Computed values

[PBE+rVV10L] trigonal AlGa2P3 in P3m1, no. 156: theoretical widest gap near the Fermi level = 1.489 eV, theoretical gap between filled and empty levels = 1.489 eV
[LDA+U] rhombohedral CoCO3 in R-3c, no. 167, Co-site Cd (CdCo), 1 in 8 (remark: not the ground state): theoretical widest gap near the Fermi level = 1.675 eV, theoretical gap between filled and empty levels = 1.675 eV
[HSE03] BiSnSbTe4, 2D form: theoretical widest gap near the Fermi level = 0.796 eV, theoretical gap between filled and empty levels = 0.796 eV
[HSE03] Zn6Te5Se in P31m, neutral Te vacancy (site 1 of 2), 36-atom cell: theoretical widest gap near the Fermi level = 1.636 eV, theoretical gap between filled and empty levels = 1.636 eV
[DFT (PBE)] orthorhombic ordered In0.25Ga0.75N in Pmn2_1, no. 31, Ga-site Sn (SnGa) (site 3 of 3), 16.7% Sn: theoretical widest gap near the Fermi level = 0.250 eV, theoretical gap between filled and empty levels = 0.000 eV; vs measured: In0.25Ga0.75N (alloy, wurtzite, P63mc): band gap 2.71 eV (film, spectroscopic ellipsometry)
[HSE06 hybrid DFT] zinc-blende InP in F-43m, no. 216, neutral vacant P site (VP), 32-atom cell: theoretical widest gap near the Fermi level = 1.256 eV, theoretical gap between filled and empty levels = 0.000 eV, net spin moment of the cell = 1 μB, largest spin moment on one atom = 0.023 μB; vs measured: undoped InP (cubic (-43m), F-43m): band gap 1.35 eV
[optB88-vdW] trigonal MoW3Se6Te2 in P3m1, no. 156, W-site Cr (CrW) (site 1 of 3), 1 in 9 (remark: doubtful): theoretical widest gap near the Fermi level = 0.271 eV, theoretical gap between filled and empty levels = 0.271 eV
[PBE+D3(BJ)] H2Cd2O2BrCl in P3m1, S substituting for Br, 25% S: theoretical widest gap near the Fermi level = 1.282 eV, theoretical gap between filled and empty levels = 0.000 eV
[HSE06 hybrid DFT] BaSrTi2O6 in Cm: theoretical widest gap near the Fermi level = 3.605 eV, theoretical gap between filled and empty levels = 3.605 eV; vs measured: BaSrTi2O6 (alloy, Pm-3m): band gap 3.46 eV (film, optical absorption edge)
[HSE06 hybrid DFT] Sc2InN3 in C2/m: theoretical widest gap near the Fermi level = 2.063 eV, theoretical gap between filled and empty levels = 2.063 eV
[DFT-LDA] orthorhombic SnO in Pmn2_1, no. 31, neutral vacant Sn site (VSn), under +2.4% of biaxial strain in the (010) plane, 32-atom cell: theoretical widest gap near the Fermi level = 1.591 eV, theoretical gap between filled and empty levels = 0.000 eV; vs measured: undoped SnO (P4/nmm): band gap 0.7 eV
[HSEsol] ZnZrF6 in Fm-3m, O substituting for F, 16.7% O: theoretical widest gap near the Fermi level = 5.670 eV, theoretical gap between filled and empty levels = 0.000 eV, net spin moment of the cell = 1 μB, largest spin moment on one atom = 0.794 μB
[HSE06 hybrid DFT] rhombohedral AgP2BiSe6 in R-3, no. 148, Se-site Te (TeSe) (1-fold site), 1 in 24: theoretical widest gap near the Fermi level = 1.940 eV, theoretical gap between filled and empty levels = 1.940 eV; vs measured: undoped AgP2BiSe6 (R-3): band gap 1.4 eV (powder, 295 K, diffuse reflectance)
[PBEsol+D3(BJ)] MgCd4ZnSe6 in Pm, Te substituting for Se (site 2 of 6), 1 in 12: theoretical widest gap near the Fermi level = 0.900 eV, theoretical gap between filled and empty levels = 0.900 eV
[PBE+D3(BJ)] GaAlO3 in R32: theoretical widest gap near the Fermi level = 4.106 eV, theoretical gap between filled and empty levels = 4.106 eV; vs measured: GaAlO3 (alloy, R-3c): band gap 6.45 eV (film, XPS energy-loss onset)
[DFT (PBE)] B2AsSb in R3m: theoretical widest gap near the Fermi level = 0.668 eV, theoretical gap between filled and empty levels = 0.668 eV